rhombohedral Zr₂Ti₂C₃N (space group R-3m, #166) | DFT-PBEsol | atomic volume: 11.2 Å3/atom
rhombohedral NaAgC₂N₂ (space group R-3m, #166) | DFT-r2SCAN | atomic volume: 17.0 Å3/atom [experiment: NaAgC2N2 (C2/c): volume 17.61 Å³/atom (diffraction)]
tetragonal CaRhCoP₂ (space group I-4m2, #119), 16 GPa | PET-OMat-S (machine-learned potential) | atomic volume: 13.6 Å3/atom
KInCl3 (space group R-3) | DFT-r2SCAN | atomic volume: 31.2 Å3/atom
monoclinic Mo₃ReS₆Te₂ (space group Cm, #8), 4 GPa | r²SCAN+D3(BJ) | atomic volume: 18.5 Å3/atom
trigonal In₃Al₃P₄As₂ (space group P3m1, #156), (0001)-plane biaxial strain: +3% | GFN1-xTB (tight binding) | atomic volume: 24.6 Å3/atom
trigonal ZrNbC₂ (space group P-3m1, #164) | DFT (LDA) | atomic volume: 11.8 Å3/atom
Ba2OsCoO6 (space group Fm-3m) | DFT-PBEsol (remark: not the ground state) | atomic volume: 12.7 Å3/atom
orthorhombic NiAg₂CuSn₂ (space group Immm, #71) | PET-OMat-S (machine-learned potential) | atomic volume: 18.3 Å3/atom
B2 PdAl (space group Pm-3m, #221), uniaxial strain ε = +1% along [111] | DFT-PBEsol | atomic volume: 14.2 Å3/atom
Sc4BiSe3 (space group Pmmm) | DFT-r2SCAN | atomic volume: 22.1 Å3/atom
Ge7Se6Te (space group C2/m) | DFT-PBEsol | atomic volume: 22.1 Å3/atom
rhombohedral In₃Al₄P₄Sb₃ (space group R3m, #160) | DFT-PBEsol | atomic volume: 25.9 Å3/atom
trigonal Nb₃Ru₂Mo₄ (space group P-3m1, #164) | r²SCAN-L | atomic volume: 16.0 Å3/atom
tetragonal Co₄Ga (space group I4/m, #87), non-spin-polarized | DFT-r2SCAN | atomic volume: 10.6 Å3/atom
trigonal Zr₂TiS₂Se₄ (space group P3m1, #156) | r²SCAN+D3(BJ) | atomic volume: 23.4 Å3/atom
tetragonal CoRu₂Fe (space group P4/mmm, #123) | PET-OMat-S (machine-learned potential) | atomic volume: 12.2 Å3/atom
tetragonal RuFeIr₆ (space group P4/mmm, #123) | DFT-PBEsol | atomic volume: 13.6 Å3/atom
trigonal HfTiSi₂O₈ (space group P3, #143) | DFT-r2SCAN | atomic volume: 21.2 Å3/atom
rhombohedral Zn₃InFeO₆ (space group R3m, #160) | DFT-PBEsol | atomic volume: 11.5 Å3/atom
chalcopyrite cadmium tin arsenide (space group I-42d, #122), (110)-plane biaxial strain: +1.5% | WC | atomic volume: 28.4 Å3/atom
CaCdCu4O6 (space group Pmm2), +0.5% biaxial strain in the (001) plane | DFT-r2SCAN | atomic volume: 12.1 Å3/atom
tetragonal silicon ditelluride (space group I4/mcm, #140), 4.5 GPa | MACE-MPA-0 (machine-learned potential) | atomic volume: 24.2 Å3/atom
RbKCdO2 (space group I4mm), +1.5% biaxial strain in the (001) plane | mBEEF | atomic volume: 24.5 Å3/atom
cubic lanthanum stannate (space group Fd-3m, #227), uniaxial strain ε = -3% along [001] | PET-OMAD-S (machine-learned potential) | atomic volume: 14.0 Å3/atom
monoclinic FeV₂TeSe₅ (space group Cm, #8) | rVV10 | atomic volume: 21.6 Å3/atom
orthorhombic RuPd₂Au₆ (space group Immm, #71) | DFT-PBEsol | atomic volume: 16.1 Å3/atom
monoclinic LaPtAu₂ (space group C2/c, #15) | rMS-RPBEl | atomic volume: 21.3 Å3/atom
hexagonal Cr₂FeN (space group P6₃/mmc, #194) | DFT-PBEsol | atomic volume: 9.4 Å3/atom
Ga2AlN2P (space group P3m1) | PET-OMat-S (machine-learned potential) | atomic volume: 14.1 Å3/atom
Sr2IrPtO6 (space group P-3m1) | DFT-PBEsol | atomic volume: 13.8 Å3/atom
cubic V₆CrGe (space group Pm-3, #200), 3 GPa | DFT-r2SCAN | atomic volume: 12.9 Å3/atom